According to HSE, K₃Al₂F₉ (#123) has a calculated band gap of 7.6 eV.

According to rev-vdW-DF2, MoO2Br2 (Fmm2) has a calculated band gap of 1.4 eV.

At the GGA-PBE level, Zr3N4 (Fd-3m) shows a calculated band gap of 0.6 eV. Experimentally, Zr3N4 (phase not stated) has a band gap of 2.2 eV (approximate value).

At the HSE level, SnP₂S₆ (#146) shows a calculated band gap of 2.1 eV. Experimentally, SnP2S6 (R3) has a band gap of 2.3 eV (layered rhombohedral R3, single crystal, UV-Vis-NIR transmission).

According to HSE, Ba₃(AsO₄)₂ (tribarium diarsenate) (#166) has a calculated band gap of 6.3 eV.

According to r2SCAN+rVV10, Ce₂OBr (#119) has a calculated band gap of 0.2 eV.

At the HSE level, TlSbO3 (P63mc) shows a calculated band gap of 3.5 eV.

At the HSE level, CuSiO2F2 (Imma) shows a calculated band gap of 4.5 eV.

At the r2SCAN+U level, Li₃Fe₂O₅ (#9) shows a calculated band gap of 0.4 eV.

According to HSE, Pb2(SO4)F2 (C2/c) has a calculated band gap of 5.0 eV.

At the HSE level, Li₂HfTeO₆ (#146) shows a calculated band gap of 5.2 eV. Experimentally, it has a band gap of 3.98 eV (powder).

At the r2SCANh level, tetragonal double perovskite Sr₂CdWO₆ shows a calculated band gap of 4.5 eV.

According to r2SCAN+U, LiNi₂O₄ (#74) has a calculated band gap of 0.0 eV.

According to DD-r2SCANH with spin-orbit coupling, LuAuO2 (P63/mmc) has a calculated band gap of 3.7 eV.

According to DD-r2SCANH with spin-orbit coupling, LaThO₂N (#156) has a calculated band gap of 3.8 eV.

At the DD-RSH-CAM with spin-orbit coupling level, Na2BaSe2 (P-3m1) shows a calculated band gap of 4.3 eV.

At the r2SCAN+U level, La₂Ga₂VO₇Br (#100) shows a calculated band gap of 1.9 eV.

According to r²SCAN, YOs₄B₄ (#137) has a calculated band gap of 0.0 eV.

At the GGA-PBE level, Ti₃NbH₆ (#166) shows a calculated band gap of 0.0 eV.

At the r2SCAN+rVV10 level, IrSBr (P-3) shows a calculated band gap of 1.3 eV.

At the HSE level, Pb4S3Br2 (Cmcm) shows a calculated band gap of 1.9 eV.

According to HSE, CsPbF₃ (caesium lead fluoride) (#161) has a calculated band gap of 4.8 eV.

At the HSE level, NdAgCl₄ (#88) (remark: 4f levels left out) shows a calculated band gap of 4.7 eV.

At the HSE level, Pd2SeSCl2 (Cm) shows a calculated band gap of 1.6 eV.

According to an optimally tuned hybrid with spin-orbit coupling, KLaSe2 (R-3m) has a calculated band gap of 3.6 eV.

According to HSE, RaAg₂SnTe₄ (#20) has a calculated band gap of 0.9 eV.

At the HSE level, Rb₂Bi₂(SeO₃)₃F₂ (#8) shows a calculated band gap of 4.6 eV.

According to HSE, jacutingaite (HgPt₂Se₃) has a calculated band gap of 0.0 eV.

According to HSE, SrGe(AsO₄)₂ (#12) has a calculated band gap of 5.0 eV.

At the HSE level, cubic cesium triiodogermanate shows a calculated band gap of 0.7 eV. In experiments on CsGeI3 (perovskite), the band gap is 1.6 eV.

According to HSE, SrLuCuS₃ (#63) has a calculated band gap of 2.3 eV.

At the GGA-PBE level, Y₂O₂(TeO₃) (#4) shows a calculated band gap of 3.5 eV.